Simulation summary

## orthorhombic CdPbSSe (space group Pmm2), lattice fixed to that of HgCdSSe
HSEsol results
computed smallest direct gap: 1.575 eV

## tetragonal MnRbSb (space group P4/nmm)
r²SCAN results
volume: 32.1 Å³ per atom
experiment: volume 31.60 Å³/atom (diffraction)

## cubic Mo7Ag (space group Im-3m)
GGA-PBEsol results
density: 10.48 g/cm³
mean distance to the nearest neighbour: 2.717 Å
lattice constant a: 6.275 Å
mean distance from the Ag site to its 8 nearest neighbours: 2.717 Å

## A-lanthanum oxide
PW91 results
volume: 16.7 Å³ per atom
experiment: La2O3 (Ia-3): volume 18.62 Å³/atom (diffraction)

## tetragonal Al5Co (space group P4/mmm)
r²SCAN results
density of states within about 0.2 eV of the Fermi level: 0.385 states/eV per atom

## RuSbAs (space group Pmn21), +1% biaxial strain in the (010) plane
GGA-PBE results
longest distance from As to its first shell of neighbours: 2.736 Å
strain normal to the (010) plane: -0.410 %

## monoclinic CuAgNi4Sb2 (space group Pm)
GGA-PBEsol results
density: 9.770 g/cm³
mean distance to the nearest neighbour: 2.549 Å
lattice constant a: 4.825 Å
lattice constant b: 4.238 Å
lattice constant c: 5.402 Å
β of the conventional cell: 91.73 °

## monoclinic In3PAsSb (space group Cm)
MACE-MPA-0 (machine-learned potential) results
lowest optical phonon at the zone centre (negative if imaginary): 39.18 cm⁻¹

## rhombohedral Al10MoNb (space group R-3), -3% uniaxial strain parallel to [0001]
GGA-PBE results
density of states within about 0.4 eV of the Fermi level: 0.204 states/eV per atom

## monoclinic H2InFeSe4 (space group Pm)
DFT-LDA results
volume: 18.8 Å³ per atom

## rhombohedral CdHgSeTe (space group R3m)
PBE+D3 results
computed band gap: 0.00 eV

## hexagonal WNbS4 (space group P-6m2), (0001) in-plane biaxial strain of +1.6%, no out-of-plane cell relaxation
rev-vdW-DF2 results
computed band gap: 0.00 eV

## orthorhombic AlInPAs (space group Pmm2)
GGA-PBE results
bulk modulus: 64 GPa

## monoclinic IrRu2TiO8 (space group P2/m), +1.6% uniaxial strain parallel to [100]
GGA-PBE results
volume: 10.8 Å³ per atom

## tetragonal lutetium tantalate (space group P-4m2)
GGA-PBE results
computed band gap: 2.15 eV

## trigonal Al2SrSi2 (space group P-3m1), at 3 GPa
MACE-MPA-0 (machine-learned potential) results
volume: 21.6 Å³ per atom

## wurtzite InN (space group P63mc), at 3 GPa
PET-OMat-S (machine-learned potential) results
shear modulus (Hill average): 56.69 GPa
Young's modulus (Hill average): 149.2 GPa
elastic constant C11: 218.2 GPa
elastic constant C12: 104.0 GPa
elastic constant C13: 90.91 GPa
elastic constant C33: 211.9 GPa
experiment: InN (P63mc): C11 225 GPa (film, grazing-incidence inelastic x-ray scattering), C13 108 GPa (film, grazing-incidence inelastic x-ray scattering), C33 265 GPa (film, grazing-incidence inelastic x-ray scattering); InN (wurtzite, P63mc) at ambient pressure: C12 104 GPa (300 K)

## K3Cl2I (space group P-6m2)
MACE-MPA-0 (machine-learned potential) results
shear modulus (Hill average): 7.82 GPa
Young's modulus (Hill average): 20.28 GPa
elastic constant C11: 26.43 GPa
elastic constant C12: 13.96 GPa
elastic constant C13: 8.05 GPa
elastic constant C33: 36.54 GPa

## Eu3Ir4In4 (space group I-43m)
PBE+U results
energy of formation: -0.34 eV per atom

## trigonal Ga3InCu4O8 (space group P-3m1), -1% (10-10) biaxial strain
GGA-PBEsol results
remark: doubtful
hole mass (harmonic mean over directions): 2.977 m_e

## rhombohedral Sn4AgAu3 (space group R3), +0.5% (0001) biaxial strain
GGA-PBE results
computed band gap: 0.00 eV

## tetragonal PtFe6Mn (space group P4/mmm)
MACE-MPA-0 (machine-learned potential) results
remark: without LO-TO splitting
top optical phonon: 211 cm⁻¹

## cuprite cuprous oxide, -0.75% (001) biaxial strain
rigid-ion Morse (force field) results
volume: 13.0 Å³ per atom
experiment: unstrained Cu2O (Pn-3m): volume 12.96 Å³/atom (diffraction)

## tetragonal Bi2PbTe4 (space group I-4m2), at 3 GPa
GFN1-xTB (tight binding) results
volume: 31.1 Å³ per atom

## MoWSe4, 2D sheet, biaxially strained in plane by -0.5%
PBE+SOC results
remark: doubtful
mean electron mass: 0.60 electron masses

## Si7C9 (space group Pmm2), at 1 GPa
r²SCAN+rVV10 results
lattice constant a: 6.123 Å
lattice constant b: 6.339 Å
lattice constant c: 5.331 Å
density: 2.446 g/cm³
mean distance to the nearest neighbour: 1.683 Å
shortest distance from C to its first shell of neighbours: 1.505 Å

## half-Heusler PtTiGe, (111) in-plane biaxial strain of +1%, no out-of-plane cell relaxation
HSE results
computed smallest direct gap: 2.511 eV

## monoclinic zinc metagermanate (space group Cm)
GGA-PBEsol results
remark: doubtful: it includes the strain energy of another functional's geometry
energy of formation: -1.42 eV per atom

## MnFePtNi (space group Pmmm), +0.5% biaxial strain in the (001) plane
GGA-PBE results
longest distance from Ni to its first shell of neighbours: 2.675 Å
strain normal to the (001) plane: -0.617 %

## cubic Ni7Hf4Ge6 (space group Im-3m)
GGA-PBEsol results
density of states within about 0.4 eV of the Fermi level: 0.737 states/eV per atom

## WSSe (space group P-3m1)
GGA-PBE results
computed band gap: 0.22 eV
experiment: WSSe (P3m1): optical gap 1.89 eV (film, 1 layer, 4 K, reflectance contrast and photoluminescence)

## trigonal Al2Sc3InN6 (space group P3m1)
PET-MAD-S 1.6 (machine-learned potential) results
lowest optical phonon at the zone centre (negative if imaginary): 68.49 cm⁻¹